Computed values

Crystal, Space group, Functional, Mean atomic volume [Å³ per atom], experiment
tetragonal NiCu₂Zn, P4/mmm, r²SCAN, 12, volume = 12.01 Å³/atom (diffraction)
Y2AcPd, Pnma, r²SCAN, 31, -
B1 KBr, -, r²SCAN+rVV10, 35, volume = 35.94 Å³/atom (diffraction)
tetragonal SrIrSi, I4₁md, r²SCAN, 22, -
rhombohedral LiNbCl₆, R3̄, r²SCAN+rVV10, 23, -
LiBe4AlN4, P2/m, r²SCAN, 7, -
ilmenite-type TiSnO3, R-3, r²SCAN+rVV10, 15, -
tetragonal HfSiSe, P4/nmm, r²SCAN, 19, volume = 18.27 Å³/atom (diffraction)
MgRh6As4, P-6m2, GGA-PBE, 16, volume = 15.03 Å³/atom (diffraction)
rhombohedral Rb₂Al₂As₂O₇, R3̄m, r²SCAN, 18, -
Pb2HgO2Cl2, C2/m, HSE06+D3, 21, -
Ag2PtO2, P-3m1, r²SCAN, 15, -
hexagonal Na₃WO₄I, P6₃mc, r²SCAN, 22, -
orthorhombic ZrCuGe, Pnma, r²SCAN, 16, -
tetragonal ThGeO₄, I4₁/amd, r²SCAN, 14, volume = 14.24 Å³/atom (diffraction)
Li2PdCl6, C2/m, vdW-DF-cx, 23, -
CeCo2Si2, I4/mmm, r²SCAN, 15, volume = 15.34 Å³/atom (diffraction)
tetragonal Li₂Hf₄Tc₃, I4/mmm, r²SCAN+rVV10, 18, -
Li2RuGe, F-43m, r²SCAN, 13, -
orthorhombic La₂Os, Pnnm, GGA-PBE, 33, -
hexagonal HfPdAs, P6̄2m, r²SCAN, 17, -
trigonal Ni₂GeTe, P3m1, r²SCAN, 18, -
orthorhombic CaHfIr₂, Cmcm, r²SCAN+rVV10, 19, -
rhombohedral KPd₂Ag, R3̄m, r²SCAN, 20, -